PuOCl (P4/nmm): calculated and measured properties

### Lattice constant c
| source | value | notes |
|---|---|---|
| PBEsol | 6.685 Å | calculated |
| measured | 6.782 Å | tetragonal |

### Formation energy
| source | value | notes |
|---|---|---|
| r2SCAN+U | -3.19 eV/atom | calculated |
| r2SCAN | -3.134 eV/atom | calculated |
| measured | -222.8 kcal/mol, or -3.221 eV/atom | formation enthalpy, 298 K |
| measured | -930.9 kJ/mol, or -3.216 eV/atom | formation enthalpy, 298.15 K, NEA critical review |

### Volume
| source | value | notes |
|---|---|---|
| SevenNet-0 (machine-learned potential) | 18.26 Å³/atom | calculated |
| PBEsol | 17.17 Å³/atom | calculated |
| r2SCAN | 18.38 Å³/atom | calculated |
| r2SCAN+U | 18.5 Å³/atom | calculated |
| MACE-MPA-0 (machine-learned potential) | 18.23 Å³/atom | calculated |
| measured | 18.22 Å³/atom | diffraction |

### Density
| source | value | notes |
|---|---|---|
| PBEsol | 9.525 g/cm³ | calculated |
| r2SCAN | 8.9 g/cm³ | calculated |
| r2SCAN+U | 8.84 g/cm³ | calculated |
| measured | 8.82 g/cm³ | tetragonal |

### Lattice constant a
| source | value | notes |
|---|---|---|
| PBEsol | 3.926 Å | calculated |
| measured | 4.004 Å | PbFCl type |
| measured | 4 Å | PbFCl type |
| measured | 4.012 Å | tetragonal |